In the lab, MgO3Zn2 (alloy, P63mc) shows a band gap of 3.99 eV (film, optical transmission). MgO3Zn2 (space group Immm) was studied in DFT (PBEsol), where its theoretical bandgap energy equals 1.63 eV.

Within HSE06 hybrid DFT, ordered Al0.5In0.5Sb (space group F-43m) is found to have a theoretical bandgap energy of 1.38 eV.